DFT results

TaSiC2 (Pm)
functional: PBEsol
remark: doubtful: it includes the strain energy of another functional's geometry
ΔE_f: 0.09 eV per atom

Fe6CoPt (P4/mmm), +0.5% biaxial strain in the (001) plane
functional: PBEsol
average DOS within approximately ±0.2 eV of the Fermi level: 0.631 states/eV per atom
spin polarization P close to the Fermi level: -38.83 %
largest atomic spin magnetic moment: 2.697 μ_B
strain energy: 0.308 meV per atom
mean in-plane stress σ_∥ (positive = tensile): 0.961 GPa

CaGa2 (P63/mmc), at 0.5 GPa
functional: PBE
average DOS within approximately ±0.2 eV of the Fermi level: 0.139 states/eV per atom

monoclinic Hg2Mg2Se3Te (No. 8)
functional: PBE
remark: without LO-TO splitting
maximum zone-center phonon frequency (no LO-TO splitting): 274 cm-1

tetragonal Al3CuNi4 (No. 123)
functional: PET-OMat-S (machine-learned potential)
incompressibility: 164 GPa

orthorhombic Ni5IrFeMn (No. 25)
functional: BLYP
average DOS within approximately ±0.2 eV of the Fermi level: 1.091 states/eV per atom
spin polarization P close to the Fermi level: 1.80 %
largest atomic spin magnetic moment: 2.973 μ_B

LaCu2 (P6/mmm)
functional: PBEsol
average volume per atom: 19.8 Å³/atom
measured: volume 20.81 Å³/atom (diffraction)

trigonal InNaCl4 (No. 156), at the lattice parameters of NaInBr4
functional: PBE+D3(BJ)
elastic modulus C11: 10.36 GPa
elastic modulus C12: 1.57 GPa
elastic modulus C13: -18.84 GPa
elastic modulus C33: -33.68 GPa
elastic modulus C44: 2.74 GPa